{"compound": "1T-HfS2", "space_group": "P-3m1", "system": "+1.6% biaxial strain in the (0001) plane", "method": "PBE+D3(BJ)", "relative change in the (0001) interplanar spacing [%]": -0.636}
{"compound": "hexagonal RbAlSiO4", "space_group": "P63", "system": "+1.5% uniaxial strain along [11-20]", "method": "DFT-PBE", "strain energy per atom [meV per atom]": 0.877, "uniaxial stress σ (positive in tension) [GPa]": 1.373}
{"compound": "orthorhombic MgZnCu", "space_group": "Imma", "system": "+3.6% uniaxial strain along [100]", "method": "PBE+D3(BJ)", "density of states N(E) averaged over approximately E_F ± 0.2 eV [states/eV per atom]": 0.240, "uniaxial stress σ (positive in tension) [GPa]": 4.753}
{"compound": "T-YTaO4", "space_group": "I41/a", "method": "PET-OMAD-S (machine-learned potential)", "remark": "without LO-TO splitting", "highest-frequency Γ mode without LO–TO splitting [cm⁻¹]": 792, "lab value": "YTaO4 (C2/c): highest zone-centre phonon = 825 cm⁻¹ (powder, Raman at room temperature)"}
{"compound": "monoclinic Ti3SiO8", "space_group": "C2/m", "method": "DFT-PBE", "calculated density [g/cm3]": 4.151, "average nearest-neighbour interatomic distance [Å]": 1.866, "a [Å]": 9.038, "unit cell dimension b [Å]": 5.826, "lattice parameter c [Å]": 4.553, "angle between the a and c axes of the conventional cell [deg]": 90.15}
{"compound": "orthorhombic ordered GaP0.5As0.5", "space_group": "Ima2", "method": "B3LYP", "remark": "doubtful: it includes the strain energy of another functional's geometry", "energy relative to the P-4m2 ordering [meV per atom]": 0.673}
{"compound": "rhombohedral Cs2LiLuCl6", "space_group": "R-3m", "method": "r²SCAN+rVV10", "electron effective mass m* [m₀]": 1.44}
{"compound": "cubic gold", "space_group": "Fm-3m", "method": "PET-OMat-S (machine-learned potential)", "V/N [Å3/atom]": 17.9, "lab value": "volume = 16.88 Å³/atom (293 K, diffraction)"}
{"compound": "trigonal ordered AlAs0.5P0.5", "space_group": "P3m1", "system": "P3m1 order with 17% unlike pairs", "method": "DFT (LDA)", "formation energy per atom [eV/atom]": -0.53}
{"compound": "rhombohedral GaCrO3", "space_group": "R3c", "system": "on the lattice of InCrO3", "method": "hybrid DFT (HSE06)", "total magnetic moment per atom [Bohr magnetons per atom]": 0.60}
{"compound": "Mn4Cd9In", "space_group": "Cmcm", "method": "DFT-PBE", "total magnetic moment per atom [Bohr magnetons per atom]": 0.01}
{"compound": "tetragonal RhAuCd4", "space_group": "I422", "method": "SCAN", "density of states N(E) averaged over approximately E_F ± 0.2 eV [states/eV per atom]": 0.197}
{"compound": "InGa3Al2N6", "space_group": "P3m1", "system": "-2.25% biaxial strain in the (0001) plane", "method": "GLLB-SC", "computed E_gap [eV]": 1.89}
{"compound": "orthorhombic InBPSb", "space_group": "Pmm2", "method": "MACE-MPA-0 (machine-learned potential)", "V/N [Å3/atom]": 21.3}
{"compound": "trigonal ZrTaAlC", "space_group": "P-3m1", "method": "PET-OMat-S (machine-learned potential)", "bulk modulus B [GPa]": 144}
{"compound": "Cu3TaAs2I2", "space_group": "Cmm2", "method": "LDA+U", "hole effective mass (harmonic mean over directions) [m₀]": 0.399}
{"compound": "trigonal ordered Hg0.5Zn0.5Se", "space_group": "P3m1", "system": "+2% uniaxial strain along [0001]", "method": "HSE06+D3(BJ)", "computed E_gap [eV]": 0.71}
{"compound": "trigonal ordered Cd0.5Zn0.5O", "space_group": "P3m1", "system": "+1.5% biaxial strain in the (10-10) plane", "method": "PBEsol+U", "V/N [Å3/atom]": 14.0}
{"compound": "PbGe", "space_group": "F-43m", "method": "SevenNet-l3i5 (machine-learned potential)", "V/N [Å3/atom]": 33.5}
{"compound": "rhombohedral Ge2ZrSnO6", "space_group": "R3m", "method": "DFT-PBEsol", "hole effective mass (harmonic mean over directions) [m₀]": 2.001}
{"compound": "wurtzite InN", "space_group": "P63mc", "method": "DFT-PBE", "lowest optical-branch frequency at the BZ center (negative for an imaginary mode) [cm⁻¹]": 83.46}
{"compound": "CeNiSn", "space_group": "Pnma", "system": "started as Pna21", "method": "DFT-PBEsol", "calculated density [g/cm3]": 8.646, "average nearest-neighbour interatomic distance [Å]": 2.667, "a [Å]": 7.345, "unit cell dimension b [Å]": 4.531, "lattice parameter c [Å]": 7.330, "closest interatomic contact involving tin [Å]": 2.582, "lab value": "a = 7.523, b = 4.592, c = 7.561 Å (diffraction, on the paper's own axes)"}
{"compound": "orthorhombic WTiO4", "space_group": "Cmmm", "method": "PET-OMat-S (machine-learned potential)", "remark": "doubtful: it relaxed to a cell whose proportions differ from the given one's by over 8%; without LO-TO splitting", "highest-frequency Γ mode without LO–TO splitting [cm⁻¹]": 737}
{"compound": "monoclinic Zr4S5TeSe2", "space_group": "Cm", "method": "DFT-PBEsol", "formation energy per atom [eV/atom]": -1.44}